DFT results

Compound	Space group	System	Theory	Remark	Result	measured
ζ′-Au5Sn	-	uniaxial strain ε = +0.75% along [0001]	r²SCAN+D3(BJ)-ATM+SOC	-	average volume per atom 18 A^3/atom	unstrained Au5Sn (R32): volume = 17.88 Å³/atom (diffraction)
CHfN3Nb3	P4mm	-	r2SCAN	-	DOS within ~0.2 eV of EF 0.417 states/eV per atom	-
Cs2F6LiNa3	C2	-	MS0	doubtful: it includes the strain energy of another functional's geometry	formation energy from the elements -2.8 eV atom⁻¹	-
AsGa2In2P2Sb	P2	-	BLYP	-	maximum zone-centre vibrational frequency of the computational cell 281.5 cm-1	-
LuNaO6P2	R3	-	r²SCAN+D3(BJ)-ATM	-	lowest optical phonon frequency at Γ (imaginary shown as negative) 106.2 cm-1; average ε∞ 3.590; isotropically averaged refractive index n(λ → ∞) 1.895	-
CHfN2Zr2	Immm	-	PBEsol	-	average volume per atom 12 A^3/atom	-
CdZnZr	P4/nmm	-	r2SCAN	-	DOS within ~0.4 eV of EF 0.496 states/eV per atom; maximum zone-centre vibrational frequency of the computational cell 203.9 cm-1	-
Ni4O8SiSn	F-43m	-	AM05	doubtful: the gap is so narrow that the bands may be inverted	effective mass of electrons 0.57 m0	-
GeSi3Sn2	I-4m2	+3% (001) biaxial strain	LDA	-	average volume per atom 25 A^3/atom	-
BeMgS6Zn4	P3m1	-	PBEsol	-	bulk modulus 76 GPa	-
niobium diselenide (NbSe2)	P4_2/mnm	at p = 2.5 GPa	HSE06	-	DOS within ~0.2 eV of EF 0.402 states/eV per atom	-
TaNi2Sn	Fm-3m	-	r2SCAN	-	lowest optical phonon frequency at Γ (imaginary shown as negative) 129.4 cm-1	-
BaCaIr2N2	P-4m2	-	PBEsol	doubtful	phonon-limited resistivity along the c axis at 300 K 57.06 μΩ cm; conduction-electron mean free path at 300 K 24.31 nm	-
calcium zirconate (CaZrO3)	R-3c	-	LDA (VWN)	-	calculated direct gap Eg,dir 3.790 eV	-
AsP7S12	P1	-	r²SCAN+D3(BJ)-ATM	-	average volume per atom 23 A^3/atom	-
STe	P1	-1% (001) biaxial strain	PBEsol	doubtful	εs 36	-